Simulation summary

Within GFN1-xTB (tight binding), Ge5Si5Sn2 (P1) is found to have a bulk modulus of 71 GPa. Within rev-vdW-DF2, PbI2 (Cmce) is found to have a volume of 43.2 Å³ per atom. As measured, PbI2 (R-3m) has a volume of 41.84 Å³/atom (diffraction). AlAs2In2Sb (Imm2) (-1% uniaxial strain along [001]) was studied in PBE+D3, where its volume equals 28.8 Å³ per atom. Within GGA-PBE, BiSb5Tl6 (P-4m2) (on the lattice of In6Sb5Bi) is found to have a mean distance to the nearest neighbour of 2.885 Å and a mean distance from the Tl site to its 4 nearest neighbours of 2.891 Å. Within GGA-PBE, CoNi6Pd (P4/mmm) is found to have a net moment of 0.72 μB per atom. S6TiZr2 (Immm) was studied in WC (remark: doubtful: it includes the strain energy of another functional's geometry), where its energy of formation equals -1.32 eV per atom. Within GGA-PBEsol, zinc blende InP (F-43m) (+2% biaxial strain in the (001) plane) is found to have a calculated smallest direct gap of 0.370 eV. As measured, unstrained InP (cubic (-43m), F-43m) has a band gap of 1.35 eV. rock-salt LiCl (Fm-3m) (+2% uniaxial strain along [111], other dimensions held) was studied in r²SCAN, where its energy relative to the unstrained cell equals 0.753 meV/atom and its uniaxial stress, positive in tension equals 1.387 GPa. Within RPBE, beta-ClCu (+0.8% uniaxial strain along [1-100]) is found to have a hole mass (harmonic mean over directions) of 1.074 m_e, an energy relative to the unstrained cell of 0.080 meV/atom and a uniaxial stress, positive in tension of 0.233 GPa. In the lab, unstrained ClCu (F-43m) shows a hole mass of 1.8 m_e (single crystal). Within GGA-PBE, Pb2HfTiO6 (P4/mmm) is found to have a volume of 13.4 Å³ per atom. Within r²SCAN, Hg3SSeTe (P3m1) is found to have a density of 7.654 g/cm³, a mean distance to the nearest neighbour of 2.671 Å, a lattice constant a of 4.409 Å, a lattice constant c of 21.66 Å and a mean distance from the Hg site to its 4 nearest neighbours of 2.707 Å. Ta2Se8I (I422) (+1.6% biaxial strain in the (001) plane) was studied in GGA-PBE, where its strain normal to the (001) plane equals -0.148 %. Within PBE+D3(BJ), Hf3Se8Te2V2 (P3m1) (+0.75% uniaxial strain along [1-100]) is found to have a volume of 22.9 Å³ per atom. N3NbTaTi (P-6) was studied in GGA-PBE, where its calculated band gap equals 0.00 eV. ZrGe2N4 (R3m) (-1.5% uniaxial strain along [0001]) was studied in GGA-PBEsol, where its lattice constant a equals 6.055 Å, its lattice constant c equals 14.85 Å, its density equals 6.179 g/cm³, its mean distance to the nearest neighbour equals 1.980 Å, its shortest distance from Ge to its first shell of neighbours equals 1.890 Å and its longest distance from Ge to its first shell of neighbours equals 2.107 Å. Within GGA-PBEsol, ScPb2TaO6 (Pmm2) is found to have a volume of 13.6 Å³ per atom. Within GGA-PBEsol, AsTa (I41md) (+0.8% biaxial strain in the (001) plane) is found to have a lattice constant a of 3.460 Å, a lattice constant c of 11.50 Å, a density of 12.35 g/cm³, a mean distance to the nearest neighbour of 2.600 Å, a shortest distance from As to its first shell of neighbours of 2.600 Å and a longest distance from As to its first shell of neighbours of 2.618 Å. When unstrained AsTa (NbAs type, I41md) is measured, a = 3.437, c = 11.656 Å. Within MACE-MPA-0 (machine-learned potential), InGaN2 (P3m1) (+2% uniaxial strain along [11-20]) is found to have an energy relative to the unstrained cell of 2.703 meV/atom and a uniaxial stress, positive in tension of 3.125 GPa. Within PBE+D3(BJ), 1T-Se2Sn (P-3m1) (-1.5% uniaxial strain along [0001]) is found to have a mean transverse strain of 0.227 %. Within GGA-PBEsol, Be12Co (I4/mmm) (-0.5% biaxial strain in the (001) plane) is found to have a density of states within about 0.4 eV of the Fermi level of 0.165 states/eV per atom, an energy relative to the unstrained cell of 0.484 meV/atom and a mean in-plane stress, positive in tension of -1.865 GPa. Within PW91, CdMg2Te4Zn (P3m1) (remark: doubtful: it includes the strain energy of another functional's geometry) is found to have an energy of formation of -0.67 eV per atom. A two-dimensional crystal of Br2Co was studied in GGA-PBE, where its net moment equals 0.98 μB per atom. Within r²SCAN, Fe3P (I-4) is found to have a density of states within about 0.4 eV of the Fermi level of 0.637 states/eV per atom, a spin polarisation near the Fermi level of -52.87 % and a largest spin moment on one atom of 2.747 μB. As measured, Fe3P (I-4) has an ordered moment of 2.12 μB (for Fe, neutron diffraction). Within DFT-LDA, Al4As6GaIn (C222) (+2.4% biaxial strain in the (001) plane, other dimensions held) is found to have a hole mass (harmonic mean over directions) of 0.124 m_e. Within GGA-PBEsol, CdCuMg2 (Fm-3m) is found to have a density of 5.303 g/cm³, a mean distance to the nearest neighbour of 2.837 Å, a lattice constant a of 6.552 Å and a mean distance from the Cu site to its 8 nearest neighbours of 2.837 Å. Within GGA-PBE, AgF2HLi2 (P-3m1) (remark: doubtful) is found to have a density of states within about 0.2 eV of the Fermi level of 0.056 states/eV per atom. Within DFT-LDA, GeSi7 (P-43m) (-1.2% biaxial strain in the (001) plane) (remark: without LO-TO splitting) is found to have a top optical phonon of 510 cm⁻¹. Within HSE06@PBE, a two-dimensional crystal of NbReS6W (+1% uniaxial strain in its plane, at right angles to a shortest lattice vector) (remark: doubtful: the step to a band edge, which was taken from another method's bands, may not hold here) is found to have a calculated band gap of 1.82 eV. α-Ti was studied in SCAN, where its volume equals 17.2 Å³ per atom. Experiment gives it a volume of 17.66 Å³/atom (diffraction). Within r²SCAN, L12 Ni3Fe (Pm-3m) is found to have a density of states within about 0.2 eV of the Fermi level of 0.589 states/eV per atom, a mean Fermi velocity of 3.838 10⁵ m/s, a spin polarisation near the Fermi level of -57.29 % and a largest spin moment on one atom of 3.142 μB. In the lab, Ni3Fe (Pm-3m) shows an ordered moment of 2.99 μB (Cu3Au type, for Fe, ordered state). Ta2Mo (Fmmm) was studied in PET-OMAD-S (machine-learned potential), where its lowest optical phonon at the zone centre (negative if imaginary) equals 84.98 cm⁻¹. Within RPBE, Mn2SSe (R-3m) (spins alternating (0001) planes) is found to have a net moment of 0.00 μB per atom.